Hf4N5Sc [I4/m] was studied in r2SCAN meta-GGA, where its D_calc equals 11.95 g/cm3, its E_coh per atom equals 7.33 eV atom⁻¹ and its DOS(EF) equals 0.27 per eV per atom.
Within DFT (PBE), Ruddlesden-Popper Eu2O4Ti is found to have a V/N of 13.5 Å3/atom.
Within r2SCAN meta-GGA, Cu3LuS4Zn [Cc] is found to have a calculated Eg of 1.65 eV.
Mo3O8Sn2 [R3m] was studied in r2SCAN+rVV10, where its E_f equals -1.91 eV atom⁻¹.
CaYbHf2O6 [Pmn21] was studied in r2SCANh, where its net magnetic moment μ equals 0.00 μ_B/atom.
Within r2SCAN+U, HgF3 [Ibam] is found to have a calculated Eg of 0.00 eV.
C6LaY2 [C2/m] was studied in r2SCAN meta-GGA, where its net magnetic moment μ equals 0.00 μ_B/atom.
I5Ta [P-1] was studied in HSE06 hybrid DFT, where its calculated Eg equals 1.67 eV.
Within r2SCAN+U+rVV10, Cl6GeNi2 [Pnnm] is found to have a calculated Eg of 1.82 eV.
Cu2S4SnZn [I-42m] was studied in HSE06 with spin-orbit coupling, where its calculated Eg equals 1.15 eV.
CsMnF4 [Pbam] was studied in r2SCAN meta-GGA, where its V/N equals 16.7 Å3/atom. As measured, CsMnF4 (P4/nmm) has a volume of 16.66 Å³/atom (diffraction).
HfMn5Ni [I4mm] was studied in r2SCAN meta-GGA, where its maximum local magnetic moment equals 3.74 Bohr magnetons, its magnetic polarization J equals 0.52 T and its abs(P(EF)) equals 11 %.
Within r2SCAN+U, MnCr2O4 [Fd-3m] is found to have a maximum local magnetic moment of 4.02 Bohr magnetons, a magnetic polarization J of 0.15 T and an E(lowest non-FM order) − E(FM) of -25 meV per magnetic atom. Measurements on it find a saturation moment per atom of 0.171 μB (spinel, net moment below Curie temperature, conical spiral structure).
Within r2SCAN meta-GGA, tetragonal Mo5Si3 [I4/mcm] is found to have a D_calc of 8.24 g/cm3, a decomposition energy (negative if stable) of -27 meV/atom, an E_coh per atom of 5.67 eV atom⁻¹ and a DOS(EF) of 0.50 per eV per atom. Experimentally, Mo5Si3 (I4/mcm) has a density of 8.12 g/cm³ (D8m).
Within r2SCAN+rVV10, Sr2Y2As3Cl [R-3m] is found to have an E_f of -1.88 eV atom⁻¹.
Within r2SCAN meta-GGA, NdO3Sm [Cm] is found to have an E_f of -3.67 eV atom⁻¹.